Calculated properties

When ordered Sn$_{0.25}$Si$_{0.75}$O$_2$ (space group C2/m, no. 12) (biaxially strained by -0.5% in the (100) plane) is calculated with r2SCAN, the longest distance from Si to its first shell of neighbours is 1.878 Å and the strain normal to the (100) plane is 0.497 %.
When Sn3Si5C4 (space group P3m1) is calculated with PBE, the density of states within about 0.4 eV of the Fermi level is 0.203 states/eV per atom.
We ran PET-OMat-S (machine-learned potential) on ordered WSi$_{0.5}$Ge$_{1.5}$ (space group Cm, no. 8) and found that its lowest optical phonon at the zone centre (negative if imaginary) is 10.62 cm⁻¹.
We ran PBEsol on Zn$_3$S$_2$Se (space group I-4m2, no. 119) and found that its volume is 20.2 Å³/atom.
We ran MACE-MPA-0 (machine-learned potential) on Hf$_3$Nb$_2$ (space group P3m1, no. 156) and found that its volume is 20.7 Å³/atom.
We ran PBEsol on HgZnPI (space group Pmm2, no. 25) and found that its volume is 28.1 Å³/atom.
When CoNi$_2$Cu (space group I-4m2, no. 119) is calculated with PET-OMat-S (machine-learned potential) (remark: without LO-TO splitting), the top optical phonon is 278 cm-1.
We ran PBEsol on V2TaMoP4 (space group P-6m2) and found that its computed band gap is 0.00 eV.
In experiments on BiNbO4 (P-1), the volume is 13.55 Å³/atom (diffraction). We ran PBEsol on BiNbO4 (space group Cmmm) and found that its volume is 14.0 Å³/atom.
We ran GFN1-xTB (tight binding) on ordered Si$_{0.375}$Ge$_{0.625}$ (space group Pmm2, no. 25) (biaxially strained by +0.75% in the (100) plane) and found that its energy relative to the unstrained cell is 1.155 meV/atom and its mean in-plane stress, positive in tension is 1.045 GPa.
When Ge3Si5 (space group Cm) (+1.5% uniaxial strain along [100]) is calculated with Tersoff (force field), the energy relative to the unstrained cell is 2.286 meV/atom and the uniaxial stress, positive in tension is 2.333 GPa.
We ran MS2 on Sn$_2$SiGe$_3$ (space group Cm, no. 8) (+1% axial strain in the [010] direction) and found that its density of states within about 0.4 eV of the Fermi level is 0.083 states/eV per atom.